DFT results

compound, space group, theory, mean atomic volume of the MLFF-optimized structure [A^3/atom], formation energy ΔEf with structures relaxed and evaluated by a machine-learned interatomic potential [eV per atom], ΔE_MLIP vs. competing phases (all phases MLIP-relaxed) [meV atom⁻¹], experiment
BaFeTaO₅ (barium iron tantalum oxide), "C2/m, #12", "the learned potential PET-OMATPES, at its own relaxed structure and not DFT's", 12.65, -2.678, 80, -
AgNiPt2O6, Immm, "the learned potential PET-OMATPES, at its own relaxed structure and not DFT's", 11.22, -0.612, 51, -
Tc₄CH, "Cmcm, #63", "the learned potential PET-MAD, at its own relaxed structure and not DFT's", 11.11, 0.019, 103, -
PaUMo, P63/mmc, "the learned potential PET-OMATPES, at its own relaxed structure and not DFT's", 19.56, 0.139, 142, -
PtThCl, P-3m1, "the learned potential PET-MAD, at its own relaxed structure and not DFT's", 27.55, -1.741, 117, -
Sn2BF7, C2/m, "the learned potential PET-MAD, at its own relaxed structure and not DFT's", 15.59, -2.705, 9, Sn2BF7 (P21/c): volume = 16.80 Å³/atom (diffraction)
Fe₄W₇N₁₂ (iron tungsten nitride), "P-31m, #162", "the learned potential PET-OMATPES, at its own relaxed structure and not DFT's", 10.53, -0.321, 98, -
UMn₂N (uranium manganese nitride), "P4/nmm, #129", "the learned potential PET-OMATPES, at its own relaxed structure and not DFT's", 15.41, -0.690, 81, -
intermetallic HfPtCu, "P-62m, #189", "the learned potential PET-MAD, at its own relaxed structure and not DFT's", 16.36, -0.737, 86, -
W₂Hf₂SiH₅, "P4/nmm, #129", "the learned potential PET-MAD, at its own relaxed structure and not DFT's", 9.79, -0.322, 69, -
TiYPO, "P4/nmm, #129", "the learned potential PET-MAD, at its own relaxed structure and not DFT's", 16.66, -2.322, 149, -
Cr₃Cs₂SbTe₂, "Amm2, #38", "the learned potential PET-OMATPES, at its own relaxed structure and not DFT's", 33.85, -0.515, 179, -
B₆Bi, "P-3m1, #164", "the learned potential PET-MAD, at its own relaxed structure and not DFT's", 12.51, 0.172, 172, -
W6Co16Be7, Fm-3m, "the learned potential PET-OMATPES, at its own relaxed structure and not DFT's", 10.39, -0.035, 89, -
CeTi₄C₄ (cerium titanium carbide), "I4/m, #87", "the learned potential PET-OMATPES, at its own relaxed structure and not DFT's", 13.19, -0.732, 139, -
TiNiB (titanium nickel boride), "Pnma, #62", "the learned potential PET-OMATPES, at its own relaxed structure and not DFT's", 10.34, -0.694, 85, -
ScSn2F7, P21/c, "the learned potential PET-MAD, at its own relaxed structure and not DFT's", 16.57, -3.090, 62, -
intermetallic K₂Cu₁₅Sn₂, "P-3, #147", "the learned potential PET-MAD, at its own relaxed structure and not DFT's", 18.87, 0.066, 148, -
TiVB₈ (titanium vanadium boride), "Pmmm, #47", "the learned potential PET-OMATPES, at its own relaxed structure and not DFT's", 8.20, -0.276, 291, -
CeCrH₈ (cerium chromium hydride), "Amm2, #38", "the learned potential PET-OMATPES, at its own relaxed structure and not DFT's", 7.65, -0.221, 61, -
BaPd3AuSi, Cmcm, "the learned potential PET-MAD, at its own relaxed structure and not DFT's", 19.27, -0.629, 96, -
KSbTeSe, "R3m, #160", "the learned potential PET-MAD, at its own relaxed structure and not DFT's", 32.76, -0.705, 30, -
Gd₃InO₆ (gadolinium indium oxide), "C2/m, #12", "the learned potential PET-OMATPES, at its own relaxed structure and not DFT's", 13.97, -3.187, 74, -
FeAl2RhO6, P3m1, "the learned potential PET-OMATPES, at its own relaxed structure and not DFT's", 9.99, -2.155, 103, -